First-principles data

r2SCAN meta-GGA gives intermetallic Rb5AuBi2 (space group C2/m, no. 12) a volume of 46.4 Å³/atom. rev-vdW-DF2 gives LaHCl (space group R-3m, no. 166) a volume of 22.1 Å³/atom. DFT (PBE) predicts that the potassium bromide KBr (space group P63/mmc, no. 194) has a volume of 37.9 Å³/atom. When KBr (Fm-3m) is measured, the volume is 35.69 Å³/atom (diffraction). r2SCAN meta-GGA predicts that the barium nickel carbide Ba2NiC2 (space group P-3m1, no. 164) has a volume of 22.8 Å³/atom.